Crystal  Symmetry  Theory  Mean atomic volume [Å³ per atom]  experimental value
CsRbOsCl4Br2  I-4m2  r2SCAN meta-GGA  30.7  -
RuSe$_2$  P4$_2$/mnm, #136  DFT (PBEsol)  19.8  RuSe2 (Pa-3): volume 17.42 Å³/atom (diffraction)
Lu$_6$Se$_5$  C2/m, #12  DFT (PBEsol)  22.5  -
Li2InNiF8  Cmmm  rev-vdW-DF2  11.3  -